Mo1 S2 Se2 W1 (P3m1) by rev-vdW-DF2 -> volume 19.3 Å³/atom
wurtzite GaP, biaxially strained by +1.5% in the (11-20) plane by PBEsol -> volume 20.5 Å³/atom; vs measured: unstrained GaP (F-43m): volume 20.24 Å³/atom (diffraction)
Cr1 In1 O6 Sr3 (R-3c) by PBE+U -> volume 14.3 Å³/atom
Bi1 Cr1 O3 (P4mm), P = 6 GPa by PBEsol -> volume 11.3 Å³/atom; vs measured: Bi1 Cr1 O3 (C2/c) at ambient pressure: volume 11.77 Å³/atom (80 K, diffraction)
ordered InP0.5As0.5 (P-4m2) by PBE -> volume 28.3 Å³/atom
Au2 K3 O2 Rb3 (P-4m2) by PBE -> volume 32.8 Å³/atom
Cd2 Mn3 O8 (C2/m), biaxially strained by +3% in the (010) plane by LDA -> volume 11.1 Å³/atom; vs measured: unstrained Cd2 Mn3 O8 (C2/m): volume 11.22 Å³/atom (diffraction)
MnTe (P63/mmc) by vdW-DF-C09 (remark: not the ground state) -> volume 21.6 Å³/atom; vs measured: MnTe (Fm-3m): volume 26.73 Å³/atom (diffraction)